When WC (P-6m2) is measured, the bulk modulus is 383.8 GPa (polycrystal, ultrasonic velocities to 14 GPa). PBE0 gives hexagonal WC [P-6m2] a K<sub>0</sub> of 429 GPa.
When Cu3SbSe4 (I-42m) is measured, the volume is 22.59 Å³/atom (diffraction). SCAN gives Cu<sub>3</sub>SbSe<sub>4</sub> [I-42m] an average volume per atom of 22.5 Å³/atom.
In experiments on ErPO4 (I41/amd), the highest zone-centre phonon is 1058 cm⁻¹ (295 K, micro-Raman). PBE+D3 gives tetragonal erbium phosphate (remark: without LO-TO splitting) a maximum zone-center phonon frequency (no LO-TO splitting) of 1034 cm-1.
Measurements on InNbO4 (P2/c) find a volume of 11.96 Å³/atom (diffraction). DFT-PBE gives indium niobate [P2/c] an average volume per atom of 12.5 Å³/atom.
Measurements on ErAu2 (I4/mmm) find a = 3.665, c = 8.932 Å (CaC2 type). DFT (r2SCAN) predicts that ErAu2 [I4/mmm] has a c-axis length of 8.932 Å.
Measurements on Cs2CdSn3Se8 (P212121) find a = 7.934, b = 12.734, c = 18.539 Å (293 K, diffraction, on the paper's own axes). r2SCANh gives Cs<sub>2</sub>CdSn<sub>3</sub>Se<sub>8</sub> [P2<sub>1</sub>2<sub>1</sub>2<sub>1</sub>] a lattice parameter along the a axis of 8.042 Å, a lattice parameter b of 13.180 Å and a c-axis length of 18.718 Å.
In the lab, LuCoC2 (Amm2) shows a = 3.423, b = 4.489, c = 5.992 Å (orthorhombic CeNiC2-type, 298 K, Amm2 setting, single crystal XRD, on the paper's own axes). DFT (r2SCAN) gives LuCoC<sub>2</sub> [Amm2] a lattice parameter along the a axis of 3.435 Å, a lattice parameter b of 4.442 Å and a c-axis length of 5.911 Å.
Experiment gives KB6 (Pm-3m) a = 4.233 Å (cubic). DFT (r2SCAN) predicts that potassium hexaboride [Pm-3m] has a lattice parameter along the a axis of 4.208 Å.
Measurements on VN (Fm-3m) find a volume of 8.79 Å³/atom (diffraction). r2SCAN, at 300 K with vibrations gives rock-salt vanadium nitride [Fm-3m] an average volume per atom of 9.0 Å³/atom.
When KH (Fm-3m) is measured, a = 5.711 Å (rock salt). DFT-PBE gives rock-salt potassium hydride a lattice parameter along the a axis of 5.697 Å.
In the lab, TmPO4 (I41/amd) shows a = 6.822, c = 5.98 Å (zircon, powder XRD). revPBE+D3 predicts that thulium phosphate [I4<sub>1</sub>/amd] has a lattice parameter along the a axis of 6.825 Å and a c-axis length of 5.988 Å.
Experimentally, SrHfO3 (Pnma) has a = 5.765, b = 8.134, c = 5.752 Å (powder, neutron diffraction, on the paper's own axes). vdW-DF-cx predicts that orthorhombic perovskite strontium hafnate [Pnma] has a lattice parameter along the a axis of 5.789 Å, a lattice parameter b of 8.148 Å and a c-axis length of 5.755 Å.